DFT results

- Nb2ZrPb3O9 in Cmmm, +0.8% isotropic strain within the (001) plane: DFT (PBEsol) volume per atom 13.7 Å³ per atom
- CoW2YO8 in P2: PBE+U largest local magnetic moment (spin contribution) 2.740 Bohr magnetons
- MgEu in Pm-3m: DFT (PBE) (remark: doubtful) mean density of states in a window of roughly ±0.2 eV centred on EF 1.630 states/eV per atom, DOS spin polarization near EF 56.67 %
- rutile palladium(IV) oxide: DFT (PBE) mean density of states in a window of roughly ±0.2 eV centred on EF 0.828 states/eV per atom
- ordered InSe0.75S0.25 in Pm-3m, +3% uniaxial deformation along [111]: r2SCAN meta-GGA (remark: without LO-TO splitting) highest-frequency Γ mode without LO–TO splitting 150 cm^-1
- PbB2GeO6 in R-3: PW91 (remark: doubtful: it includes the strain energy of another functional's geometry) E_form -1.96 eV/atom
- Al6WTi in Cmmm: r2SCAN meta-GGA mean density of states in a window of roughly ±0.2 eV centred on EF 0.214 states/eV per atom
- NbP (niobium monophosphide) in I4_1md, uniaxial [001] strain of +3%, laterally clamped: optB88-vdW total energy per atom referenced to zero strain 11.29 meV atom⁻¹, applied uniaxial stress (σ > 0 for tension) 7.124 GPa
- ordered Si0.5Ge0.5 in Ama2: DFT (PBE) (remark: without LO-TO splitting) highest-frequency Γ mode without LO–TO splitting 456 cm^-1; vs measured: Si0.5Ge0.5 (diamond-type random alloy, Fd-3m): highest zone-centre phonon 490 cm⁻¹ (film, 300 K, Raman scattering)
- antifluorite Mg2Sn in Fm-3m: DFT (PBE) (remark: without LO-TO splitting) highest-frequency Γ mode without LO–TO splitting 210 cm^-1; vs measured: highest zone-centre phonon 221 cm⁻¹ (antifluorite, ceramic, 300 K, Raman spectroscopy)
- SnNi2Tm2 in P4/mbm: DFT (PBE) unit cell dimension a 7.291 Å, cell length c 3.604 Å; vs measured: a = 7.252 Å (X-ray diffraction)
- Ge5Si2C in P3m1, +3% uniaxial strain along [11-20], other dimensions held: DFT-LDA (remark: doubtful) mean density of states in a window of roughly ±0.2 eV centred on EF 0.064 states/eV per atom
- Hf2S3Se, sheet, +3% uniaxial strain in its plane, at right angles to a shortest lattice vector: r2SCAN meta-GGA ionization potential (IP) 6.33 eV
- rock-salt chromium(III) nitride: DFT (PBEsol) (remark: not the ground state) volume per atom 8.4 Å³ per atom; vs measured: volume 8.92 Å³/atom (diffraction)
- SnMgO2 in Imma, ordered Imm2 structure: DFT (PBE) volumetric mass density 4.024 g/cm³, mean NN distance 2.065 Å
- B2 rubidium iodide, under an applied pressure of 1 GPa: DFT (PBE) static k value 7.6; vs measured: RbI (NaCl structure, Fm-3m) at ambient pressure: static permittivity 5 (350 K)
- V2AgLiCs4O8 in Cm, +3% uniaxial deformation along [100]: DFT (PBEsol) unit cell dimension a 12.74 Å, unit-cell edge length b 5.975 Å, cell length c 8.214 Å, volumetric mass density 4.655 g/cm³, mean NN distance 2.082 Å, minimum distance from Li to its nearest neighbors 1.935 Å
- AlSb (aluminium antimonide), +3% isotropic strain within the (111) plane: HSE06@PBE calculated smallest direct gap 1.545 eV; vs measured: unstrained AlSb (zincblende, F-43m): smallest direct gap 2.3 eV (0 K, at zone centre)
- Ga2NP in P-3m1: rev-vdW-DF2 mean density of states in a window of roughly ±0.2 eV centred on EF 0.336 states/eV per atom, mean magnitude of the group velocity on the Fermi surface 8.806 10⁵ m/s
- Ni3PdSi4 in Pm, +1% isotropic strain within the (001) plane: PET-OMat-S (machine-learned potential) total energy per atom referenced to zero strain 1.797 meV atom⁻¹, mean in-plane stress (negative in compression) 2.178 GPa
- FeNiB2 in Pmn21: DFT (PBEsol) (remark: doubtful) mean density of states in a window of roughly ±0.2 eV centred on EF 0.369 states/eV per atom
- GeSn4C in Cm: DFT (PBEsol) mean density of states in a window of roughly ±0.2 eV centred on EF 0.147 states/eV per atom
- MgCuFeMo in P4mm: PET-OMat-S (machine-learned potential) (remark: without LO-TO splitting) highest-frequency Γ mode without LO–TO splitting 280 cm^-1
- Mn2Sr3O5F2 in I4/mmm: PBE+U E_form -2.96 eV/atom
- GeSi2O6 in C2, +1% biaxial strain in the (001) plane: PET-MAD-S 1.6 (machine-learned potential) volume per atom 13.2 Å³ per atom
- Mo3ReS8 in Imm2, +1% biaxial strain in the (001) plane: PBE+D3(BJ) mean density of states in a window of roughly ±0.4 eV centred on EF 0.250 states/eV per atom, total energy per atom referenced to zero strain 1.212 meV atom⁻¹, mean in-plane stress (negative in compression) 1.280 GPa
- HfZr2CrN4 in C2/m: DFT (PBEsol) E_form -1.57 eV/atom
- ordered Hf0.5Ti0.5N in P-6m2: DFT-LDA E_form -2.04 eV/atom
- Ta2ScYO8 in P2, -0.8% isotropic strain within the (001) plane: SevenNet-l3i5 (machine-learned potential) total energy per atom referenced to zero strain 1.260 meV atom⁻¹, mean in-plane stress (negative in compression) -2.024 GPa
- ordered Sn0.5Si0.5O2 in Pmma, under an applied pressure of 1.5 GPa: r2SCAN meta-GGA longest center-to-vertex distance in the O coordination polyhedron 1.884 Å, volume strain εV -1.277 %
- ordered In0.75Ga0.25N in P6_3mc: GFN1-xTB (tight binding) ΔE relative to Pm -13.54 meV atom⁻¹
- ordered Hf0.25Zr0.75O2 in P-42m, -1% isotropic strain within the (001) plane: PET-OMat-S (machine-learned potential) volume per atom 11.3 Å³ per atom